Cd2P4SiSn (space group I-4), on the lattice of Hg2SnSiP4 | HISS | calculated bandgap: 2.41 eV
As4S8Si (space group F-43m), at 1 GPa | PBEsol+D3 | calculated bandgap: 0.91 eV
WMnNiAl (space group F-43m), +3% shear strain between [001] and [110] | rMS-RPBEl | calculated bandgap: 0.00 eV
Mg2CdHg4S7 (space group R3m), +1.5% biaxial strain in the (0001) plane | DSH | calculated bandgap: 1.40 eV
La2RuZn3 (space group R-3m) | r²SCAN | calculated bandgap: 0.00 eV
AgAl4 (space group R-3m), +2% uniaxial strain along [11-20] | HSEsol | calculated bandgap: 0.00 eV
Co4Ni (space group Immm), +2.4% biaxial strain in the (100) plane, other dimensions held | HSE | calculated bandgap: 0.00 eV
BeZn4S3Se2 (space group R3m) | DSH | calculated bandgap: 3.34 eV
MnCoTe (space group F-43m) | r²SCAN | calculated bandgap: 0.00 eV
InLiS2 (space group R-3m) | TM | calculated bandgap: 1.91 eV [lab value: InLiS2 (Pna21): band gap = 3.56 eV (295 K, optical transmittance)]
shcherbinaite (O5V2) | PBEsol+DMFT | calculated bandgap: 2.81 eV [lab value: band gap = 2.34 eV]
Cd4ZnSeTe4 (space group R3m) | PBEsol+D3(BJ) | calculated bandgap: 0.33 eV